Computed values

Calculations on Nb<sub>3</sub>VAu<sub>2</sub> (space group Amm2, No. 38) with GGA-PBEsol yield a volume of 16 Å³/atom.
With PET-OMat-S (machine-learned potential), we obtain for orthorhombic perovskite TbCoO<sub>3</sub> a volume of 11 Å³/atom. In the lab, it shows a volume of 10.42 Å³/atom (diffraction).
With r²SCAN, we obtain for In<sub>3</sub>GaAlAsSb<sub>4</sub> (space group Pm, No. 6) a volume of 32 Å³/atom.
Calculations on Fe3CoPt4 (space group P4/mmm) with EAM (force field) yield a volume of 13 Å³/atom.
With PET-OMat-S (machine-learned potential), we obtain for LiHf<sub>2</sub>N<sub>3</sub> (space group C2/m, No. 12) a volume of 12 Å³/atom.
With r²SCAN, we obtain for MgMnBi<sub>2</sub>S<sub>4</sub>Cl<sub>2</sub> (space group C2/m, No. 12) (remark: not the ground state) a volume of 23 Å³/atom.
Calculations on CsCl-type ScAu with r²SCAN yield a volume of 19 Å³/atom. Measurements on ScAu (Pm-3m) find a volume of 19.14 Å³/atom (diffraction).
With r²SCAN, we obtain for Ni<sub>8</sub>Si<sub>7</sub>Ge (space group R3, No. 146) a volume of 11 Å³/atom.
Calculations on L12 MnNi<sub>3</sub> (space group Pm-3m, No. 221) with PET-OMat-S (machine-learned potential) yield a volume of 11 Å³/atom. Experimentally, it has a volume of 11.60 Å³/atom (diffraction).
With r2SCAN+D3(BJ), we obtain for GaSF (space group Pnnm) a volume of 17 Å³/atom.
Calculations on Fe<sub>2</sub>Co<sub>4</sub>Ni<sub>3</sub>Pd (space group P1, No. 1) with EAM (force field) yield a volume of 12 Å³/atom.
Calculations on V<sub>2</sub>SeS<sub>3</sub>N<sub>6</sub>Cl<sub>4</sub> (space group P1, No. 1) with rev-vdW-DF2 yield a volume of 18 Å³/atom.
With r²SCAN, we obtain for Ti<sub>2</sub>As (space group Pnma, No. 62) a volume of 16 Å³/atom.
With GGA-PBEsol, we obtain for Sn2CdS3 (space group I4/mmm) a volume of 23 Å³/atom.
With r²SCAN, we obtain for TaNbW<sub>4</sub>Mo<sub>10</sub> (space group P4/mmm, No. 123) a volume of 16 Å³/atom.
Calculations on Pd<sub>2</sub>Sn<sub>2</sub>Te<sub>7</sub>Se (space group P1, No. 1) with GGA-PBEsol yield a volume of 28 Å³/atom.
With GGA-PBEsol, we obtain for La<sub>2</sub>AsSe (space group P4/mmm, No. 123) a volume of 28 Å³/atom.
Calculations on CaSO (space group Imm2, No. 44) with GAM yield a volume of 19 Å³/atom.
With PET-OMAD-S (machine-learned potential), we obtain for Sr<sub>2</sub>CaV<sub>2</sub>O<sub>7</sub> (space group Amm2, No. 38) a volume of 12 Å³/atom.
With r²SCAN, we obtain for HfWSi<sub>2</sub>C<sub>4</sub> (space group P3m1, No. 156) a volume of 12 Å³/atom.
Calculations on Sr2Mg2SiSn (space group P21/m) with HISS yield a volume of 28 Å³/atom.
With PET-OMat-S (machine-learned potential), we obtain for VB (space group I4<sub>1</sub>/amd, No. 141) a volume of 9 Å³/atom. Measurements on VB (Cmcm) find a volume of 9.16 Å³/atom (295 K, diffraction).
With GGA-PBEsol, we obtain for Ba4GeTeBr2 (space group P2/m) a volume of 39 Å³/atom.
Calculations on BaSrPbV<sub>2</sub>O<sub>8</sub> (space group R3m, No. 160) with GGA-PBEsol yield a volume of 15 Å³/atom.
Calculations on Pd4InGa5 (space group Cm) with SevenNet-l3i5 (machine-learned potential) yield a volume of 18 Å³/atom.
With rVV10, we obtain for Nb3Cu (space group Pm-3n) a volume of 17 Å³/atom.
Calculations on Hf<sub>4</sub>Zr<sub>2</sub>FeAs<sub>2</sub> (space group Amm2, No. 38) with r2SCAN+rVV10 yield a volume of 19 Å³/atom.
With PET-OMAD-S (machine-learned potential), we obtain for BaLiCdGa<sub>2</sub> (space group C2, No. 5) a volume of 24 Å³/atom.
With SevenNet-0 (machine-learned potential), we obtain for AgZn<sub>4</sub> (space group I4/m, No. 87) a volume of 15 Å³/atom.
With r²SCAN, we obtain for MgHfZr<sub>3</sub>N<sub>5</sub> (space group Cm, No. 8) a volume of 12 Å³/atom.
Calculations on Mo2W3Al (space group Cm) with GGA-PBEsol yield a volume of 15 Å³/atom.
With r2SCAN+D3(BJ), we obtain for ZrSn3S8 (space group Cm) a volume of 23 Å³/atom.